Simulation summary

Ti4LaSrBaKO12 (Pmm2) by HSE06 => calculated minimum direct band gap 3.57 eV, ρ 5.38 g/cc
GaCu3Cs2S4 (Ibam) by HSE06 => calculated minimum direct band gap 2.77 eV, calculated band gap including spin-orbit coupling 2.76 eV
PaLuO4 (R-3m) by HSE06 => calculated minimum direct band gap 4.90 eV
BaRa2K2O4 (Cm) by HSE06 => calculated minimum direct band gap 2.65 eV, calculated band gap including spin-orbit coupling 2.17 eV
ordered In0.2Al0.8As (P2_1) by HSE06 => calculated minimum direct band gap 2.26 eV, calculated band gap including spin-orbit coupling 2.12 eV
GaZn2Sr2LiN4 (C2/m) by HSE06 => calculated minimum direct band gap 1.92 eV, calculated band gap including spin-orbit coupling 1.92 eV
Sr9Ru16O52 (P-1) by HSE06 => calculated minimum direct band gap 1.86 eV
Na2Si6O13 (Aea2) by HSE06 => calculated minimum direct band gap 6.78 eV
BiAl2Sb (I-42d) by r²SCAN+rVV10 => calculated minimum direct band gap 1.10 eV
cubic distrontium silicide by HSE06 => calculated minimum direct band gap 0.77 eV, calculated band gap including spin-orbit coupling 0.74 eV, ρ 3.04 g/cc, energy above the lowest-energy combination of other phases 7 meV per atom
B2SO6 (P2_1/c) by HSE06 => calculated minimum direct band gap 8.52 eV
ordered Mg0.25Cd0.75O (R-3m) by HSE06 => calculated minimum direct band gap 1.78 eV, calculated band gap including spin-orbit coupling 1.69 eV
AgHIF (Cmc21) by HSE06 => calculated minimum direct band gap 2.96 eV, calculated band gap including spin-orbit coupling 2.70 eV
Ac2CoO4 (I4/mmm) by r²SCAN => calculated minimum direct band gap 1.45 eV
Al2Fe4WTi (P4/mmm) by r²SCANh => calculated minimum direct band gap 0.98 eV, calculated band gap including spin-orbit coupling 0.68 eV, ρ 8.85 g/cc, energy above the lowest-energy combination of other phases 138 meV per atom
Hf3Lu4Se12 (C2/m) by HSE06 => calculated minimum direct band gap 2.36 eV, calculated band gap including spin-orbit coupling 1.59 eV
Mg7Co2O9 (Cmmm) by HSE06 => calculated minimum direct band gap 4.43 eV, ρ 4.27 g/cc, energy above the lowest-energy combination of other phases 2 meV per atom
Ga2Li2SiTe2S4 (I-42d) by HSE06 => calculated minimum direct band gap 3.41 eV, calculated band gap including spin-orbit coupling 3.30 eV
sodium bismuth disulfide (I4_1/amd) by r²SCAN => calculated minimum direct band gap 1.15 eV [observed: NaBiS2 (alloy, Fm-3m): band gap 1.4 eV (nanostructure, optical absorption)]
Na2BaO6S (Cmc2_1) by HSE06 => calculated minimum direct band gap 4.36 eV, calculated band gap including spin-orbit coupling 4.36 eV
AsS2 (C2221) by r²SCAN+rVV10 => calculated minimum direct band gap 1.90 eV
Ru2O5 (P4_2/mnm) by HSE06 => calculated minimum direct band gap 1.57 eV
CuGeSiP3 (Cm) by HSE06 => calculated minimum direct band gap 0.43 eV, calculated band gap including spin-orbit coupling 0.37 eV
SrCu2SiSe4 (C2) by r²SCANh => calculated minimum direct band gap 1.82 eV, ρ 4.95 g/cc